DFT results

Compound & Space group & Case & Theory & Remark & Result & experiment \\
\hline
LuAsSe2Te2 & P-6m2 & on the lattice of ScAsSe2Te2 & DFT-PBE & doubtful & density of states N(E) averaged over approximately E$_{F}$ ± 0.2 eV 0.713 states/eV per atom & - \\
PtPdS$_{2}$ & P-3m1 & - & DFT-PBEsol & - & average volume per atom 16.1 Å^3/atom & - \\
MoTaS$_{4}$ & - & isolated sheet, -1.6% biaxial strain in its plane & WC & - & work function φ 6.00 eV & - \\
Zn$_{3}$As$_{2}$ & Ia-3 & -2% biaxial strain in the (001) plane & B3LYP & doubtful: the step to a band edge, which was taken from another method's bands, may not hold here & computed direct gap E$_{g}$,dir 1.095 eV & unstrained Zn3As2 (I41/acd): band gap 1.0 eV \\
W$_{2}$N & I4$_{1}$/amd & - & DFT-PBEsol & - & ΔH$_{f}$ -0.24 eV/atom & W2N (Fm-3m): formation enthalpy -17 kcal/mol (298 K) \\
TiHfPb$_{2}$O$_{6}$ & Imm2 & - & DFT-PBE & - & computed E$_{g}$ 2.42 eV & - \\
rhombohedral FeLaO$_{3}$ & R-3c & - & PW91 & - & net magnetic moment μ 0.00 μ_B/atom & FeLaO3 (orthorhombic perovskite, Pnma): saturation moment per atom 0.0088 μB (single crystal, in a saturating field, weak ferromagnetic moment of canted antiferromagnet, bulk) \\
SnCO$_{4}$ & I-4 & -2.4% biaxial strain in the (001) plane & DFT-PBEsol & - & computed direct gap E$_{g}$,dir 3.208 eV & - \\
MoTe4Br & - & sheet, +2% uniaxial strain in its plane, at right angles to a shortest lattice vector & DFT-PBEsol & - & E$_{vac}$ − E$_{VBM}$ 4.99 eV & - \\
Ni$_{2}$Fe$_{2}$Mn & P4/mmm & -2.25% uniaxial strain along [001], other dimensions held & PET-OMat-S (machine-learned potential) & - & strain energy per atom 4.459 meV per atom; uniaxial stress (+ tensile, − compressive) -5.579 GPa & - \\
B1 LiH & - & - & DFT-PBE & - & ΔH$_{f}$ -0.47 eV/atom & formation enthalpy -21.61 kcal/mol (rock-salt, 298 K) \\
Mo2S3Te & Imm2 & - & PBE+D3(BJ) & - & length of lattice vector a 3.233 Å; lattice parameter b 25.42 Å; lattice parameter c 5.566 Å; mass per unit volume 6.037 g/cm^3; mean NN distance 2.451 Å; shortest Te nearest-neighbour distance 2.689 Å & - \\
orthorhombic GeSe & - & +2% biaxial strain in the (100) plane & rVV10 & - & length of lattice vector a 11.19 Å; lattice parameter b 4.030 Å; lattice parameter c 4.575 Å; mass per unit volume 4.881 g/cm^3; mean NN distance 2.609 Å; shortest Ge nearest-neighbour distance 2.609 Å & GeSe (Pnma): a = 10.842, b = 3.839, c = 4.395 Å (295 K, powder XRD, on the paper's own axes); unstrained GeSe (orthorhombic, Pnma): density 5.52 g/cm³ \\
Pb2TiSnO6 & P4mm & - & DFT-PBEsol & doubtful: it includes the strain energy of another functional's geometry & ΔH$_{f}$ -1.91 eV/atom & - \\
VTiHfN$_{3}$ & P3m1 & - & DFT-PBEsol & - & ΔH$_{f}$ -1.67 eV/atom & - \\
Sr2TiRuO6 & I4/m & +3% uniaxial strain along [001] & DFT-PBEsol & - & mean strain normal to the load axis -0.853 % & - \\
TiSiO$_{4}$ & I4$_{1}$md & - & MACE-MPA-0 (machine-learned potential) & - & incompressibility 244 GPa & - \\
Mo$_{3}$WN$_{2}$ & C2/m & +2% biaxial strain in the (010) plane & SevenNet-l3i5 (machine-learned potential) & - & average volume per atom 12.5 Å^3/atom & - \\
L10 PtFe & - & +1.6% biaxial strain in the (001) plane & DFT-PBE & without LO-TO splitting & top zone-centre optical mode 222 cm^-1 & - \\
Cu & Fm-3m & - & DFT (r2SCAN) & - & average volume per atom 11.5 Å^3/atom & volume 11.83 Å³/atom (diffraction) \\
NbZr$_{4}$CrN$_{6}$ & P-3m1 & - & PET-OMat-S (machine-learned potential) & - & average volume per atom 11.3 Å^3/atom & - \\
CuCl & P4/nmm & - & DFT-PBE & - & computed E$_{g}$ 1.08 eV & CuCl (F-43m): band gap 3.35 eV \\
PdPt3Ge2Si2 & Pm & - & DFT-PBE & - & average volume per atom 16.1 Å^3/atom & - \\
ZnCdTe$_{2}$ & R3m & at 0.5 GPa & PET-OMat-S (machine-learned potential) & - & average volume per atom 32.5 Å^3/atom & - \\
Al$_{2}$CuRu & P4/mmm & -3% biaxial strain in the (100) plane & DFT-PBEsol & - & average volume per atom 12.8 Å^3/atom & - \\
wurtzite BN & - & -3% biaxial strain in the (0001) plane & DFT-PBE & - & average volume per atom 5.6 Å^3/atom & unstrained BN (F-43m): volume 5.91 Å³/atom (diffraction) \\
SrEuSeTe & R3m & - & SCAN & - & net magnetic moment μ 1.75 μ_B/atom & - \\
WIr3O8 & C2/m & +1.5% biaxial strain in the (100) plane & DFT-PBEsol & - & average volume per atom 10.8 Å^3/atom & - \\
SiGeO4 & I-4m2 & - & DFT-PBE & - & mass per unit volume 4.632 g/cm^3; mean NN distance 1.809 Å; length of lattice vector a 3.637 Å; lattice parameter c 8.928 Å; avg. NN distance at the Si site (6 neighbors) 1.817 Å & - \\
double perovskite NbYBa$_{2}$O$_{6}$ & - & +1.5% biaxial strain in the (110) plane & HSE06@PBE & - & computed E$_{g}$ 4.69 eV & unstrained NbYBa2O6 (Fm-3m): band gap 3.8 eV (powder, diffuse reflectance) \\
Zr4Fe6AlSb & P-3m1 & spins ferromagnetic & WC & - & net magnetic moment μ 0.65 μ_B/atom & - \\
AuPd & R-3m & +2.4% uniaxial strain along [1-100] & DFT-PBE & - & average volume per atom 16.8 Å^3/atom & - \\